Simulation summary

1. Sc₂TeS (No. 123): PBEsol (remark: without LO-TO splitting) highest phonon wavenumber at q = 0 (without LO–TO splitting) 293 cm^-1
2. MnNF (No. 31), at 8 GPa: HSE06 calculated direct band gap 1.298 eV, largest local magnetic moment (spin contribution) 2.777 Bohr magnetons
3. Ti₆C₅S (No. 12), at 6 GPa: PBEsol density of states within about 0.4 eV of the Fermi energy 0.294 states/eV per atom
4. silver aluminium diselenide (No. 115), -1.5% biaxial strain in the (001) plane: PBEsol calculated band gap 0.71 eV; vs lab value: unstrained AgAlSe2 (I-42d): band gap 2.7 eV (powder, diffuse reflectance)
5. rhombohedral diindium trioxide, +0.75% shear strain between [0001] and [1-100]: HSE06 calculated direct band gap 2.765 eV, E_strained − E_unstrained 0.153 meV/atom, τ 0.502 GPa; vs lab value: unstrained In2O3 (cubic, Ia-3): band gap 2.8 eV (direct)
6. diantimony pentaselenide (No. 12): PET-OMat-S (machine-learned potential) (remark: doubtful: it includes the strain energy of another functional's geometry) heat of formation -0.08 eV/atom
7. Si₃Ge₅ (No. 160), +3% biaxial strain in the (0001) plane, other dimensions held: B3PW91 calculated direct band gap 1.004 eV
8. A15 Nb₃Au: r2SCAN density of states within about 0.2 eV of the Fermi energy 1.432 states/eV per atom, modulus of rigidity (Hill average) 65.48 GPa, E_VRH 176.5 GPa, elastic tensor component C11 352.4 GPa, elastic tensor component C12 113.0 GPa, elastic tensor component C44 42.68 GPa